First-principles data

Within r2SCAN+rVV10 shifted to the HSE06 gap, Ba5InSe6 in C2/m is found to have a calculated E$_{onset}$ − E$_{g}$ of 0.06 eV, a photon energy at which the direct absorption coefficient reaches 10 μm⁻¹ of 0.65 eV, an α$_{dir}$(589 nm) of 9.8 per μm and a photovoltaic efficiency limit of a 0.5 μm film from direct optical transitions of 7.8 %.
Y6InAl in P4/mmm was studied in r2SCAN meta-GGA, where its unscreened Drude ħω_p equals 2.69 eV, its minimum unscreened plasma energy over polarizations equals 2.63 eV, its position of the lowest plasmon resonance equals 12.57 eV, its plasmonic quality factor −ε$_{1}$/ε$_{2}$ at 633 nm equals 0.66, its total solar absorptance of an opaque surface equals 42 % and its visible light transmittance of a 10 nm film equals 36 %.
K$_{4}$TlF$_{5}$ in Immm was studied in r2SCAN shifted to the HSE06 gap, where its refractive index n$_{a}$ at 589 nm equals 1.59, its refractive index for 589 nm light polarised parallel to the b-axis equals 1.59 and its refractive index n$_{c}$ at 589 nm equals 1.57.
TaVSn in I4mm was studied in r2SCAN meta-GGA, where its number of electrons in occupied 5d states per Ta atom equals 4.2, its centre of gravity of the occupied Ta 5d states with respect to the Fermi energy equals -2.22 eV, its number of electrons in occupied 3d states per V atom equals 4.0, its centre of gravity of the occupied V 3d states with respect to the Fermi energy equals -1.61 eV, its number of electrons in occupied 5s states per Sn atom equals 1.3 and its centre of gravity of the occupied Sn 5s states with respect to the Fermi energy equals -8.58 eV.
Experimentally, Li3Sb (Fm-3m) has a volume of 17.75 Å³/atom (diffraction). Within r2SCAN meta-GGA, Li3Sb in Fm-3m is found to have an atomic volume of 18 Å^3/atom.
Within r2SCAN meta-GGA, YZrAs in I4/mmm is found to have an ε$_{2}$ at 0.5 eV excluding the intraband (Drude) term of 49, an ε$_{2}$ at 0.75 eV excluding the intraband (Drude) term of 38, an ε$_{2}$ at 1 eV excluding the intraband (Drude) term of 28, an ε$_{2}$ at 1.25 eV excluding the intraband (Drude) term of 22, an ε$_{2}$ at 1.5 eV excluding the intraband (Drude) term of 15 and an ε$_{2}$ at 2 eV excluding the intraband (Drude) term of 14.
Within r2SCAN with spin–orbit coupling, V3MnRu2 in P4/mmm is found to have a magnetocrystalline anisotropy K of -0.36 MJ/m³, a magnetic anisotropy energy (MAE) of -0.045 meV per magnetic atom and a total spin magnetisation (μ₀M_spin) of 0.15 T.
Sc$_{2}$Cr$_{4}$Ga$_{3}$C$_{3}$ in C2/c was studied in r2SCAN meta-GGA, where its average Bader volume of Sc equals 10.4 Å³, its average Bader volume of Cr equals 10.0 Å³, its average Bader volume of Ga equals 18.8 Å³ and its average Bader volume of C equals 11.3 Å³.
Measurements on TiO (cubic NaCl type, Fm-3m) find a density of 4.88 g/cm³. TiO in P1 was studied in r2SCAN+U, where its elastic shear modulus equals 117 GPa, its elastic modulus (E) equals 281 GPa, its Poisson ratio (ν) equals 0.20, its crystal density equals 4.97 g cm⁻³, its bulk modulus equals 155 GPa and its elastic anisotropy (universal index) equals 0.08.
Within r2SCAN+U shifted to the HSE06 gap, Cs2NaMnO4 in P21/m is found to have a static refractive index n(0) of 1.81, an electronic part of the relative permittivity (ε$_{el}$) of 3.27, a refractive index n (λ = 589 nm) of 1.85, a birefringence in the long-wavelength limit of 0.035, a birefringence value (Δn) at λ = 589 nm of 0.040 and an Abbe coefficient of 23.
rutile NbO$_{2}$ was studied in r2SCAN meta-GGA, where its ε′(633 nm) equals -0.43 and its imaginary part of the relative permittivity at 633 nm equals 1.5.
Within r2SCAN+U, Ca$_{2}$FeAl$_{2}$HSi$_{4}$BO$_{16}$ in P$\bar{1}$ is found to have an average Bader volume of Ca of 12.2 Å³, an average Bader volume of Fe of 10.7 Å³, an average Bader volume of Al of 3.2 Å³, an average Bader volume of H of 1.7 Å³, an average Bader volume of Si of 2.8 Å³ and an average Bader volume of B of 1.2 Å³.
Ca3Cu4Zn2 in C2/m was studied in r2SCAN meta-GGA, where its number of electrons in occupied 3d states per Cu atom equals 9.8, its centre of gravity of the occupied Cu 3d states with respect to the Fermi energy equals -3.14 eV, its number of electrons in occupied 3d states per Zn atom equals 10 and its centre of gravity of the occupied Zn 3d states with respect to the Fermi energy equals -7.36 eV.
Within r2SCAN meta-GGA, Ca$_{4}$SbAsO in I4mm is found to have a m$_{e}$* in the ab plane of 0.22 m₀ and an electron effective mass along [001] of 1.1 m₀.
MgAuO$_{2}$ in P$\bar{1}$ was studied in r2SCAN meta-GGA, where its elastic stiffness C44 equals 66.2 GPa, its elastic stiffness C55 equals 56.5 GPa, its elastic stiffness C66 equals 88.2 GPa, its elastic stiffness C14 equals 18.1 GPa, its elastic stiffness C15 equals -22.3 GPa and its elastic stiffness C16 equals -9.5 GPa.
Within r2SCAN meta-GGA, Zr$_{2}$ZnAl$_{3}$ in P6$_{3}$/mmc is found to have a number of electrons in occupied 4d states per Zr atom of 3.2, a centre of gravity of the occupied Zr 4d states with respect to the Fermi energy of -1.51 eV, a number of electrons in occupied 3d states per Zn atom of 9.9, a centre of gravity of the occupied Zn 3d states with respect to the Fermi energy of -7.56 eV, a number of electrons in occupied 3p states per Al atom of 2.5 and a centre of gravity of the occupied Al 3p states with respect to the Fermi energy of -3.36 eV.